Calculated properties

orthorhombic AgGaSTe (space group Ima2), P = 4.5 GPa / DFT-LDA / calculated direct band gap 0.549 eV
Ge2SeTe (space group Cm), +3% biaxial strain in the (001) plane, other dimensions held / DFT (PBEsol) / calculated direct band gap 0.512 eV
triclinic C14H4S12 (space group P-1), (010)-plane biaxial strain: +2.4%, cell clamped out of plane / N12-SX / calculated direct band gap 2.181 eV
β-PbO (space group Pbcm), at 2 GPa / HSE06 hybrid DFT / calculated direct band gap 3.026 eV; vs measured: PbO (P4/nmm) at ambient pressure: smallest direct gap = 2.84 eV (300 K, optical absorption)
tetragonal thiourea (space group P-421m) / HSE06+D3 / calculated direct band gap 5.190 eV / hole effective mass (harmonic mean over directions) 2.289 m_0
ordered SnSe0.5Te0.5, freestanding sheet / evGW0@r2SCAN / calculated direct band gap 1.078 eV
tetragonal RbAgC2 (space group P42/mmc) / HSE06 hybrid DFT / calculated direct band gap 3.801 eV / median optical transition energy E_med 7.949 eV
tetragonal RbBrF (space group I4/mmm), keeping the RbClF lattice / M06-2X / calculated direct band gap 6.729 eV
triclinic C2H5SbO2 (space group P1), P = 4 GPa / PBEsol+D3(BJ)-ATM+SOC / calculated direct band gap 3.390 eV
monoclinic ordered Ta1.5Nb0.5O5 (space group Cm), ε_biax = -1.6% in the (001) plane / HSE06 hybrid DFT / calculated direct band gap 3.949 eV / strain energy E_s 11.66 meV/atom / avg. in-plane stress (+ = tension) -7.479 GPa
TlNO2 (space group P3121), +2.4% biaxial strain in the (0001) plane / DFT (PBEsol) / calculated direct band gap 1.522 eV
monoclinic ordered Pb2CdTe0.5S0.5Se2 (space group C2), ε_biax = +1.6% in the (100) plane / M06-SX / calculated direct band gap 1.413 eV
Li2SrNb2O7 (space group I4/mmm) / DD-r2SCANH / calculated direct band gap 4.111 eV
orthorhombic BaSrZnBi2 (space group Cmc21), keeping the BaCaZnBi2 lattice / HSE06 hybrid DFT / calculated direct band gap 0.518 eV
tetragonal LiCuBi2O2S2 (space group P-4m2) / DFT-LDA / calculated direct band gap 0.902 eV
Cd2ZnSe2Te (space group I-4m2) / evGW0@r2SCAN / calculated direct band gap 1.765 eV
monoclinic C8H4As2 (space group P21/c) / r2SCAN+D3(BJ) / calculated direct band gap 0.711 eV
C2H8CaN2O4Te2 (space group P21/c), at 8 GPa / DD-RSH-CAM / calculated direct band gap 4.767 eV
PbZn3SSe3 (space group Pmm2), +0.5% uniaxial strain along [010] / DFT (PBEsol) / calculated direct band gap 1.421 eV
InAsS3Se (space group P1), on the lattice of InPS3Se / rSCAN / calculated direct band gap 2.268 eV
cubic Cs3SO4F (space group P-43m) / HSE06 hybrid DFT / calculated direct band gap 6.164 eV / Voigt–Reuss–Hill shear modulus 11.39 GPa / Young's modulus E in the Hill approximation 29.59 GPa / elastic constant C11 39.14 GPa / elastic constant C12 17.25 GPa / elastic constant C44 11.70 GPa
CuAg3Hg2Si2S8 (space group P1), at 1.5 GPa / M06-HF / calculated direct band gap 7.053 eV
monoclinic Bi6S2Te7 (space group C2/m), ε_biax = -3% in the (100) plane / GW (G0W0 from r2SCAN) / calculated direct band gap 0.951 eV
monoclinic ordered NbReS3.5Te0.5 (space group Pm) / rVV10 / calculated direct band gap 1.020 eV
tetragonal Rb2SnH5F (space group I4mm) / BEEF-vdW / calculated direct band gap 2.302 eV
monoclinic BaNaBiS3 (space group P21/m) / HSE06 hybrid DFT / calculated direct band gap 2.018 eV
Ga2Al8P4Sb5As (space group C2) / M06 / calculated direct band gap 1.946 eV
rhombohedral Bi6O8S (space group R-3), P = 2.5 GPa / HSE06 hybrid DFT / calculated direct band gap 2.920 eV
triclinic C9H8BrNS (space group P-1), P = 0.5 GPa / DFT-LDA (remark: doubtful: the cells may differ in a second way, such as a distortion that only some of them made, so their differences needn't come from the stated change) / calculated direct band gap 1.852 eV
rhombohedral GeHfO3 (space group R3m) / GW (G0W0 from HSE06) / calculated direct band gap 5.560 eV
rhombohedral Cs3RhF6 (space group R-3) / GW (G0W0 from HSE06) / calculated direct band gap 7.004 eV
cubic KBa2O6I (space group Fm-3m) / DFT (PBEsol) (remark: doubtful) / calculated direct band gap 3.040 eV